First-principles data

Formula & Space group & System & Method & Remark & Result & measured \\
\hline
CsScO2 & R-3m & - & r²SCAN & - & density 5.350 g/cm³; mean distance to the nearest neighbour 2.401 Å; lattice constant a 3.344 Å; lattice constant c 20.18 Å; mean distance from the Sc site to its 6 nearest neighbours 2.198 Å & - \\
GdSnN & P4/nmm & pressure: 0.5 GPa & GGA-PBEsol & - & volume 21 Å³ per atom & - \\
ScNaTe2 & P-42_1m & - & AM05 & without LO-TO splitting & highest zone-center phonon frequency 256 cm⁻¹ & - \\
epsilon-bismuth sesquioxide & - & biaxially strained by -1.5% in the (100) plane & GGA-PBEsol & - & energy relative to the unstrained cell 2.352 meV/atom; mean in-plane stress, positive in tension -1.460 GPa & - \\
KLi2Sb & Fm-3m & - & HSE03 & - & calculated band gap 1.9 eV & - \\
Ti3Sn & P4/mmm & - & N12 & - & volume 17 Å³ per atom & - \\
Sr4GeSeI2 & P2/m & - & r²SCAN & doubtful & hole mass (harmonic mean over directions) 0.432 m_e & - \\
InGaSe2 & Cc & - & GGA-PBEsol & - & formation energy -0.4 eV per atom & - \\
MoIrGeSi & Cmmm & - & r²SCAN & - & density of states within about 0.2 eV of the Fermi level 0.517 states/eV per atom & - \\
Cu3AsSe4 & P-43m & - & HSE & doubtful: it includes the strain energy of another functional's geometry & formation energy -0.2 eV per atom & Cu3AsSe4 (I-42m): formation enthalpy -150 kJ/mol, or -0.19 eV per atom (at 298 K, by electromotive force measurements) \\
CdZn4S2Te3 & R3m & biaxially strained by -0.8% in the (10-10) plane & HSE & - & calculated band gap 1.3 eV & - \\
Ca2Pd2Cu & Immm & - & r2SCAN+rVV10 & doubtful: it includes the strain energy of another functional's geometry & formation energy -0.6 eV per atom & - \\
CsKWO2F4 & Cm & -1.5% biaxial strain in the (001) plane & GGA-PBEsol & - & static dielectric constant 10 & - \\
InZn & I41/amd & - & r²SCAN & - & resistivity times mean free path, ρλ (in the basal plane) 7.075 10⁻¹⁶ Ω m²; resistivity times mean free path, ρλ (along c) 5.622 10⁻¹⁶ Ω m² & - \\
Mn3FeB4 & Pm & - & PBEsol+SOC & - & net magnetic moment 0.9 μB per atom & - \\
H5NCl2 & Imm2 & pressure: 8 GPa & PET-OMat-S+D3(BJ) (machine-learned potential) & - & lowest optical phonon at the zone centre (negative if imaginary) 129.1 cm⁻¹ & - \\
PtAg3 & Pm-3m & +3% axial strain in the [111] direction & GGA-PBEsol & - & density of states within about 0.2 eV of the Fermi level 0.305 states/eV per atom; energy relative to the unstrained cell 6.727 meV/atom; uniaxial stress, positive in tension 4.746 GPa & - \\
HfTiAu2 & P4mm & biaxially strained by -1.5% in the (001) plane & r2SCAN+D3(BJ)-ATM & - & volume 18 Å³ per atom & - \\
ScHfMo4 & F-43m & pressure: 2.5 GPa & r²SCAN & - & lattice constant a 7.522 Å; density 9.476 g/cm³; mean distance to the nearest neighbour 2.810 Å; shortest distance from Sc to its first shell of neighbours 3.118 Å; longest distance from Sc to its first shell of neighbours 3.257 Å; change in volume -1.296 % & - \\
GeSiC2 & P-6m2 & +1.5% axial strain in the [1-100] direction & revPBE0 & - & calculated band gap 2.9 eV & - \\
GaAlNP & P-4m2 & - & PET-OMat-S (machine-learned potential) & - & volume 15 Å³ per atom & - \\
BNbO4 & F-43m & - & GGA-PBEsol & - & Poisson's ratio (Hill average) 0.380; longitudinal speed of sound in a polycrystal 8.400 km/s; transverse speed of sound in a polycrystal 3.701 km/s; elastic Debye temperature 472.6 K & - \\
Al2GeS & I-42d & - & r²SCAN & - & lattice constant a 5.563 Å; lattice constant c 11.32 Å; density 3.009 g/cm³; mean distance to the nearest neighbour 2.420 Å & - \\
VAu & P4/nmm & on the lattice of TiAu & r2SCAN+rVV10 & - & calculated band gap 0.0 eV & - \\